orthorhombic KAsSe3 (Immm) | MACE-MPA-0 (machine-learned potential) (remark: doubtful: it relaxed to a cell whose proportions differ from the given one's by over 8%) | volume: 32.7 Å³ per atom
hexagonal Cu2Ca2PAs (P-6m2) | rSCAN | volume: 19.1 Å³ per atom
monoclinic GaIn3TeSe2S (Pm) | rev-vdW-DF2 | volume: 29.4 Å³ per atom
tetragonal CuNpAsO (P4/nmm) | DFT (LDA) | volume: 14.5 Å³ per atom
Rb2Li2ZrS4 (C222) | DFT-HSE06 | volume: 27.5 Å³ per atom
hexagonal WC (P6_3/mmc) | AM05 | volume: 10.3 Å³ per atom; vs experiment: WC (P-6m2): volume 10.38 Å³/atom (diffraction)
orthorhombic InScYN3 (Imm2), uniaxial strain ε = -0.75% along [001] | MS2 | volume: 12.8 Å³ per atom
tetragonal Ni7VGe2 (I4/mmm) | optB88-vdW | volume: 12.7 Å³ per atom
tetragonal Ga2ZnIr2Co2Fe (P-4m2) | DFT-r2SCAN | volume: 12.8 Å³ per atom
trigonal SnHf2S6 (P-3m1) | rev-vdW-DF2 | volume: 22.3 Å³ per atom
ZrPo (P63/mmc), +1% uniaxial strain along [1-100] | r²SCAN+SOC | volume: 26.2 Å³ per atom; vs experiment: unstrained ZrPo (P63/mmc): volume 24.30 Å³/atom (diffraction)
tetragonal GaAlCa2N2 (I-4m2) | DFT-PBEsol | volume: 15.6 Å³ per atom
orthorhombic IrCoNb2 (Pmn2_1), biaxial ε∥ = -4.5%, (010) plane | DFT-PBEsol | volume: 15.2 Å³ per atom
rhombohedral Al4Ag (R-3m), uniaxial strain ε = -3.6% along [1-100] | DFT-r2SCAN | volume: 16.0 Å³ per atom
tetragonal Ag2MgGeTe4 (I-42m) | PET-OMat-S (machine-learned potential) | volume: 32.8 Å³ per atom
monoclinic Cr6C5 (C2/m) | DFT-r2SCAN | volume: 9.2 Å³ per atom